Hf$_{2}$TiSiO$_{8}$ (P2/m, #10)
functional: HSE06
theoretical bandgap energy: 3.7 eV

In$_{2}$Al$_{2}$PAs$_{3}$ (Cmm2, #35), +3% biaxial strain in (001), no Poisson relaxation
functional: PBEsol+D3(BJ)
theoretical bandgap energy: 0.7 eV

WMoRuCo$_{5}$ (P1, #1)
functional: r2SCAN
theoretical bandgap energy: 0.0 eV

nickelous oxide (NiO) (Fm$\bar{3}$m, #225), opposite spins on successive (111) layers
functional: HSEsol
theoretical bandgap energy: 4.5 eV
observed: NiO (rocksalt, Fm-3m): band gap = 3.8 eV (reflectance)

MgMoF$_{6}$ (P$\bar{3}$1c, #163), +1.6% biaxial strain parallel to (0001)
functional: HSE12s
theoretical bandgap energy: 2.8 eV

C$_{2}$H$_{8}$ClN$_{5}$O (P$\bar{1}$, #2)
functional: B3PW91
theoretical bandgap energy: 6.2 eV

titanium monosilicide (TiSi) (Cmmm, #65), uniaxial strain ε = +1% along [001]
functional: PBEsol
theoretical bandgap energy: 0.0 eV
observed: unstrained TiSi (Pnma): band gap = 0 eV (metallic, no gap)

cubic MgTi$_{2}$O$_{4}$, uniaxial ε_[111] = +2.4%, ε$_{⊥}$ = 0
functional: BEEF-vdW
theoretical bandgap energy: 0.0 eV